Simulation summary

MACE-MPA-0 (machine-learned potential) run on Pt₂Cu₃ [C2/m, no. 12] finished: V/N = 13.6 A^3/atom
HSE06 run on TiNbTa₄C₆ [C2/m, no. 12] finished: V/N = 10.9 A^3/atom
LDA run on B2 CsI, under 0.5 GPa pressure finished: V/N = 41.7 A^3/atom; vs lab value: CsI (Pm-3m) at ambient pressure: volume = 47.62 Å³/atom (diffraction)
PET-OMat-S (machine-learned potential) run on B₂PSb [R3m, no. 160], ε_biax = +1.5% in the (112̄0) plane finished: V/N = 15.4 A^3/atom
r2SCAN+SOC run on Ga₄AlN₃Sb₂ [R3m, no. 160] finished: V/N = 16.8 A^3/atom
LDA run on InCdF₃ [Pm3̄m, no. 221] finished: V/N = 16.1 A^3/atom
vdW-DF-cx run on WIr2Si2 [P-3m1] finished: V/N = 14.9 A^3/atom
SCAN+rVV10 run on GaAl₂Sb₃ [Imm2, no. 44] finished: V/N = 29.0 A^3/atom
PBEsol run on Ag₂ZnCl₄ [I4̄2m, no. 121] finished: V/N = 26.5 A^3/atom
PBEsol run on Ba2SrCaAg [P4/mmm] finished: V/N = 48.5 A^3/atom
PBEsol run on Lu2N [P-3m1] finished: V/N = 18.3 A^3/atom
HSE12s+SOC run on Cs2Al2P2S [C2/m], -1% biaxial strain in the (001) plane finished: V/N = 27.5 A^3/atom
r2SCAN-L run on Al3PAs2 [P3m1], -1% uniaxial strain along [1-100] finished: V/N = 21.8 A^3/atom
PBEsol+D3(BJ) run on SnS₂ [Pna2₁, no. 33] (remark: doubtful: it relaxed to a cell whose proportions differ from the given one's by over 8%) finished: V/N = 24.3 A^3/atom
r2SCAN run on half-Heusler TiIrSb, uniaxially strained by +1.2% along [110] finished: V/N = 19.4 A^3/atom
PET-OMAD-S (machine-learned potential) run on Ag2HgSnS2Se2 [Fmm2], +2.4% biaxial strain in the (001) plane finished: V/N = 25.8 A^3/atom